Simulation summary

Ba3HfZr2O9 (space group Cmmm), +3% biaxial strain in the (001) plane, other dimensions held by GGA-PBE -> calculated electronic band gap 3.03 eV
InAlAsSb (space group R3m, No. 160) by SevenNet-l3i5 (machine-learned potential) -> volume 29.9 Å³ per atom
TaNbMo₂S₈ (space group Pm, No. 6) by r2SCAN+D3(BJ) -> a 5.656 Å, lattice constant b 3.259 Å, lattice parameter c 12.20 Å, ρ 5.399 g cm⁻³, ⟨d_NN⟩ 2.420 Å, β (conventional cell) 99.03 °
ZrTa₇C₈ (space group P2/m, No. 10), under 7.5 GPa pressure by optB88-vdW -> DOS near E_F (about ±0.4 eV) 0.310 states/eV per atom
Mn₂SnMoO₇ (space group Cm, No. 8), +2% (001) biaxial strain, out-of-plane dimension fixed by LDA -> electron band mass 1.52 m₀
In2GaAl3N6 (space group Cm), -1.2% uniaxial strain along [100] by GGA-PBEsol (remark: doubtful) -> hole effective mass m_h* harmonically averaged over directions 0.654 m₀
CoAl2O4 (space group Fd-3m), on the lattice of CoNi2O4 by HSE06 -> calculated electronic band gap 4.84 eV; vs expt.: CoAl2O4 (Fd-3m): band gap = 3.9 eV (powder, nanostructure, diffuse reflectance)
triiron tetraselenide (Fe₃Se₄) (space group C2/m, No. 12), ferromagnetic order by GGA-PBEsol -> volume 15.2 Å³ per atom; vs expt.: Fe3Se4 (C2/m): volume = 17.70 Å³/atom (diffraction)
ScPb₂BiO₆ (space group Amm2, No. 38) by GGA-PBEsol -> volume 14.6 Å³ per atom
Cu₃HgC (space group Pm3̄m, No. 221), +2.4% (001) biaxial strain, out-of-plane dimension fixed by GGA-PBEsol -> DOS near E_F (about ±0.2 eV) 0.320 states/eV per atom
C49 titanium disilicide (space group Cmcm, No. 63), (010)-plane biaxial strain: +0.5% by PET-MAD-S 1.6 (machine-learned potential) -> E(ε) − E(0) 0.695 meV/atom, average in-plane normal stress (+ tensile, − compressive) 1.609 GPa
Sb₄S₃Te₃, sheet, biaxial strain ε_∥ = +0.5% by GGA-PBE -> ⟨d_NN⟩ 2.729 Å, thickness between the outermost atoms 7.400 Å, min. Sb–1NN distance 2.516 Å, maximum distance from Sb to its first-shell neighbors 3.226 Å